Computed values

| compound | space group | system | experiment | theory | remark | E_f [eV per atom] |
|---|---|---|---|---|---|---|
| Cd3HgSeS3 | P1 | - | - | DFT-PBEsol | - | -0.49 |
| MnCoNi2B4 | Pm | - | - | PET-OMat-S (machine-learned potential) | - | -0.33 |
| Ge2PbS3 | P-3m1 | - | - | WC | - | -0.36 |
| C18H4Cl4P4S4 | P-1 | - | - | MACE-MPA-0+D3(BJ) (machine-learned potential) | - | 0.07 |
| BaCu2Si | R3m | - | - | hybrid DFT (HSE06) | - | -0.23 |
| Ag2HfSeO6 | Fm-3m | - | - | hybrid DFT (HSE06) | doubtful: two programs disagree under PBEsol | -1.24 |
| Mg2CdZnTe4 | Cm | - | - | DFT (r2SCAN) | - | -0.80 |
| TaS2 | Fmm2 | started as Fmm2 | TaS2 (P63/mmc): formation enthalpy = -354 kJ/mol (powder, Kubaschewski's thermochemical tables) | HSE06+D3(BJ) | - | -1.27 |
| Sr4Pd2Au | R-3m | R-3m order with 50% unlike pairs | - | DFT-PBEsol | - | -0.49 |
| IrTl2BiO8 | Cmmm | - | - | SCAN+rVV10 | - | -0.80 |
| ScAuIn5 | P4/mmm | - | - | PET-OMAD-S (machine-learned potential) | - | -0.25 |
| Li2HgSiS3Se | Cm | - | - | MACE-MPA-0 (machine-learned potential) | - | -0.81 |
| TaSe5 | Cmcm | - | - | DFT (LDA) | doubtful: it includes the strain energy of another functional's geometry | -0.41 |
| TlICl6 | R-3m | - | - | DFT (r2SCAN) | - | -0.43 |
| Cu2ZnCl4 | I-42m | - | - | DFT-PBEsol | - | -0.75 |
| In7N3Sb2As2 | P1 | - | - | PBEsol+D3 | doubtful: it includes the strain energy of another functional's geometry | -0.04 |